Calculated properties

DFT-PBEsol predicts that a neutral germanium-on-gold antisite defect (Ge_Au) in tetragonal AuZrGe2 [#123] (32-site supercell) has a DOS within ~0.4 eV of EF of 0.459 states/eV per atom. DFT-r2SCAN predicts that the (110) surface of half-Heusler RhHfAs (10.6 Å slab) has an electron work function of 3.92 eV. DFT-r2SCAN gives CaZrSi2O7 [C2] a cell length a of 6.863 Å, a lattice constant b of 8.686 Å and a lattice constant c of 4.693 Å. Experimentally, it has a = 6.852 Å (single crystal, single-crystal X-ray diffraction, on the paper's own axes). DFT-PBEsol predicts that the neutral mercury vacancy (V_Hg) in trigonal NbHg2F6 [#162] (27-atom supercell, elemental reference states) (remark: doubtful) has an E_form of 0.16 eV. PBEsol+DMFT predicts that the (110) surface of cubic IrRuMnNb [#216] (8.7 Å slab) has a largest persistent d-electron local moment in the paramagnet of 3.951 Bohr magnetons and a maximum equal-time d-shell moment of 4.054 Bohr magnetons. DFT (LDA) gives a cadmium-on-gallium substitution (Cd_Ga) in hexagonal GaZnTa4C2 [#187] (site fraction 1/4) a DOS within ~0.4 eV of EF of 0.355 states/eV per atom. DFT-r2SCAN predicts that rhombohedral AlIn4N2As3 [#160] has a volume of 21.7 Å³ per atom. DFT-r2SCAN predicts that a neutral indium-on-platinum antisite defect (In_Pt) (site 3 of 4) in tetragonal In2ZnPt9 [#123] (24-site supercell) has a DOS within ~0.4 eV of EF of 0.559 states/eV per atom. DFT-r2SCAN predicts that the (001) surface of monoclinic NiRhY4 [#15] (10.1 Å slab) has an average nearest-neighbor distance ⟨dNN⟩ of 2.699 Å, a slab thickness d between the centres of the outermost atoms of 8.652 Å and a minimum nearest-neighbour distance of 2.576 Å. DFT-HSE06 predicts that the (101) surface of tetragonal Ga3NbZr4 [#140] (9.4 Å slab) has an electron work function of 3.67 eV. DFT-HSE06 gives the (001) surface of Ca3TaN3 [Cmcm] (12.7 Å film) a γ_surf of 0.81 J m⁻². DFT (LDA) predicts that the (010) surface of orthorhombic In5PAs3Sb [#44] (8.7 Å slab) has an electron affinity χ of 4.32 eV. WC predicts that the (100) surface of tetragonal AuCs2H5 [#107] (12.4 Å slab) (remark: doubtful: it includes the strain energy of another functional's geometry) has a γ_surf of 0.14 J m⁻². DFT-PBEsol gives a (110)-oriented slab of RhZr3N (≈9-Å-thick layer with the outermost Zr substituted by Ti, indices in the ordered crystal's lattice basis) an average nearest-neighbor distance ⟨dNN⟩ of 2.230 Å, a thickness excluding van der Waals radii of 7.875 Å and a distance from a substituted site to the nearest host atom in the film of 1.921 Å. DFT-HSE06 gives orthorhombic Al3PdCaSr2Ge2 [#38] a DOS within ~0.4 eV of EF of 0.350 states/eV per atom, an arithmetic mean of the Voigt and Reuss shear moduli of 42.03 GPa, an E_Hill of 102.3 GPa, an ω_max(Γ) of the simulation cell of 295.2 cm^-1, an energy relative to the composition-weighted average of Ca3PdAl3Ge2 and Sr3PdAl3Ge2 in their P-62m forms of 4.327 meV atom⁻¹ and a νH of 0.217. PBEsol+D3(BJ)+U predicts that monoclinic CuI2O6 [#4] has a max. atomic spin moment ms of 0.688 Bohr magnetons. DFT-HSE06 predicts that a tin-on-phosphorus substitution (Sn_P) in rhombohedral CaSr2P2O8 [#166] (site fraction 1/8) (remark: doubtful: it includes the strain energy of another functional's geometry) has a substitution energy E_sub of 9.09 eV. PET-MAD-S 1.6 (machine-learned potential) predicts that the (311) surface of cubic elemental silver [#225] (12.2 Å slab) has a γ_surf of 1.09 J m⁻². Measurements on Ag (Fm-3m) find a mean surface energy of 1.14 J/m² (crystal-vapor). DFT-PBEsol gives CoRu3Cu3 [Imm2] a net magnetic moment μ of 0.19 μB/atom. DFT-r2SCAN predicts that the neutral silver vacancy (V_Ag) in monoclinic Ga7Ag2Sr3 [#12] (36-atom supercell, elemental reference states) has an E_form of 0.50 eV. DFT-HSE06 predicts that Hf substituting for Ga (6-fold site) in beta-Ga2O3 [C2/m] (1 in 12) has a calculated maximum bandgap in the neighbourhood of the Fermi energy of 3.834 eV and a calculated E_LUMO − E_HOMO of 0.000 eV. In the lab, undoped Ga2O3 (beta, monoclinic, C2/m) shows a band gap of 4.6 eV (powder, 300 K, diffuse reflectance). HISS gives Cd3Zn2S3Se2 [Imm2] a calculated bandgap energy of 2.35 eV. TM gives the (100) surface of tetragonal PdCo3 [#139] (7.2 Å slab) a DOS within ~0.2 eV of EF of 0.885 states/eV per atom, a spin polarisation in the vicinity of the Fermi level of -65.77 % and a max. atomic spin moment ms of 2.021 Bohr magnetons. DFT-r2SCAN predicts that Pd4Hg3 [Immm] has a Debye temperature from elastic wave velocities of 184.6 K. DFT-PBEsol gives a barium-on-lanthanum substitution (Ba_La) in monoclinic ScLaGeO5 [#15] (site fraction 1/4) a calculated maximum bandgap in the neighbourhood of the Fermi energy of 3.461 eV and a calculated E_LUMO − E_HOMO of 0.297 eV. SevenNet-0 (machine-learned potential) gives tetragonal Zn12Nb2TiTa [#139] a formation energy of -0.18 eV/atom. DFT-HSE06 gives the (001) surface of monoclinic lanthanum orthoantimonate [#15] (10.2 Å slab) a calculated bandgap energy of 3.78 eV. DFT-PBEsol gives the neutral arsenic vacancy (V_As) (site 4 of 7) in triclinic AlGa3In3As7 [#1] (28-atom supercell, elemental reference states) an E_form of 2.66 eV. HSE12 predicts that the (110) surface of monoclinic Ba4SbBr5 [#12] (14.2 Å slab) has a VBM depth below vacuum of 4.24 eV. HISS+SOC gives the (100) surface of tetragonal ZnRh2Ta [#139] (4.1 Å slab) a DOS within ~0.2 eV of EF of 0.577 states/eV per atom. DFT-PBEsol gives cubic K3OI [#221] a calculated maximum bandgap in the neighbourhood of the Fermi energy of 1.125 eV and a calculated E_LUMO − E_HOMO of 1.125 eV. DFT-r2SCAN gives Sn6Ge5Si [P3m1] a DOS within ~0.4 eV of EF of 0.154 states/eV per atom.